Calculated properties

D022 VAl3 (I4/mmm)
functional: r2SCAN
remark: without LO-TO splitting
ω_max(Γ): 401 cm⁻¹

intermetallic MgTi (R-3m, No. 166)
functional: r2SCAN
remark: without LO-TO splitting
ω_max(Γ): 275 cm⁻¹

InSb (indium antimonide) (P4/mmm, No. 123)
functional: PBEsol
remark: without LO-TO splitting
ω_max(Γ): 83 cm⁻¹
measured: InSb (zincblende, F-43m): highest zone-centre phonon = 179.6 cm⁻¹ (300 K, polarized micro-Raman)

MgZnSi2O6 (R3, No. 146)
functional: PBEsol
remark: without LO-TO splitting
ω_max(Γ): 770 cm⁻¹

BiSbI6, ultrathin sheet
functional: PET-OMAD-S (machine-learned potential)
remark: without LO-TO splitting
ω_max(Γ): 158 cm⁻¹

ordered MnS0.5Se0.5 (R-3m, No. 166)
functional: PET-OMat-S (machine-learned potential)
remark: without LO-TO splitting
ω_max(Γ): 234 cm⁻¹

BaGaGeH (P3m1, No. 156), +4.5% equibiaxial strain in (11-20)
functional: WC
remark: without LO-TO splitting
ω_max(Γ): 1095 cm⁻¹

Sc2SeTe2, ultrathin sheet
functional: PBEsol
remark: without LO-TO splitting
ω_max(Γ): 264 cm⁻¹

intermetallic Al2Cu (I4/mmm, No. 139), at 12 gigapascals
functional: EAM (force field)
remark: without LO-TO splitting
ω_max(Γ): 373 cm⁻¹

Mg2ZnO3 (magnesium zinc oxide) (P-6m2, No. 187)
functional: PBE
remark: without LO-TO splitting
ω_max(Γ): 570 cm⁻¹

Pb3Ge5 (Cm)
functional: PET-MAD-S 1.6 (machine-learned potential)
remark: without LO-TO splitting
ω_max(Γ): 243 cm⁻¹

4H-SiC
functional: PBE
remark: without LO-TO splitting
ω_max(Γ): 894 cm⁻¹
measured: SiC (3-layer polytype, F-43m): highest zone-centre phonon = 795 cm⁻¹ (Raman)